Computed values

Task: estimate the r2SCAN meta-GGA result for Th3IrTe2 [C2/m].
Answer: cell volume per atom 31.2 Å³/atom

Q: What does r2SCAN+rVV10 give for ordered AlAs0.5P0.5 [P-4m2]?
A: The cell volume per atom is 21.5 Å³/atom.

Task: estimate the r2SCAN meta-GGA result for CaAu2Si [Cmcm].
Answer: cell volume per atom 20.9 Å³/atom

Q: What does r2SCAN meta-GGA give for CuScSe2 [C2/m]?
A: The cell volume per atom is 20.8 Å³/atom.

Task: estimate the r2SCAN meta-GGA result for Pd8GaSn2 [P4/mmm].
Answer: cell volume per atom 16.1 Å³/atom

Task: estimate the HSE06+D3 result for CdSnI4 [P2/m].
Answer: cell volume per atom 36.5 Å³/atom

Task: estimate the r2SCAN meta-GGA result for Ca6N3I2Br [P-3m1].
Answer: cell volume per atom 22.0 Å³/atom

Task: estimate the r2SCAN+rVV10 result for YInTe3 [Ama2].
Answer: cell volume per atom 37.7 Å³/atom

Q: What does r2SCAN meta-GGA give for AgAuS [P21/m]?
A: The cell volume per atom is 22.8 Å³/atom.

Q: What does r2SCAN meta-GGA give for GaTi3N4 [Pm-3m]?
A: The cell volume per atom is 9.6 Å³/atom.

Task: estimate the r2SCAN+rVV10 result for CrSe2 [P-3m1].
Answer: cell volume per atom 20.3 Å³/atom

Q: What does r2SCAN+U give for macedonite (PbTiO3)?
A: The cell volume per atom is 13.2 Å³/atom.
Experiment gives PbTiO3 (P4mm) a volume of 12.67 Å³/atom (158 K, diffraction).

Task: estimate the r2SCAN meta-GGA result for Ca7SnN6 [Ibam].
Answer: cell volume per atom 16.9 Å³/atom

Task: estimate the r2SCAN meta-GGA result for LuNi2B2C [I4/mmm].
Answer: cell volume per atom 10.4 Å³/atom

Task: estimate the r2SCAN+rVV10 result for BiIn4Te3 [I4/mmm].
Answer: cell volume per atom 29.7 Å³/atom

Q: What does r2SCAN+rVV10 give for KTa2Te4 [C2/m]?
A: The cell volume per atom is 29.6 Å³/atom.

Task: estimate the r2SCAN meta-GGA result for Tl2S3 [Cmc21].
Answer: cell volume per atom 27.1 Å³/atom

Q: What does r2SCAN meta-GGA give for FeCo7 [Im-3m]?
A: The cell volume per atom is 11.0 Å³/atom.

Q: What does vdW-DF-cx give for Ca2N [R-3m]?
A: The cell volume per atom is 23.2 Å³/atom.
In the lab, it shows a volume of 24.02 Å³/atom (298 K, diffraction).

Task: estimate the r2SCAN meta-GGA result for LaTc2Ge2 [C2/m].
Answer: cell volume per atom 19.4 Å³/atom

Task: estimate the r2SCAN meta-GGA result for SrCu2Ga [Fm-3m].
Answer: cell volume per atom 18.8 Å³/atom
Experimentally, SrCu2Ga (R-3m) has a volume of 20.96 Å³/atom (diffraction).

Q: What does r2SCAN meta-GGA give for SrRhBi [Pnma]?
A: The cell volume per atom is 25.2 Å³/atom.

Task: estimate the HSE06 hybrid DFT result for ZnSe [P63mc].
Answer: cell volume per atom 23.2 Å³/atom
As measured, ZnSe (F-43m) has a volume of 22.76 Å³/atom (diffraction).

Q: What does r2SCAN meta-GGA give for Zr4Os2In5 [P2/m]?
A: The cell volume per atom is 21.4 Å³/atom.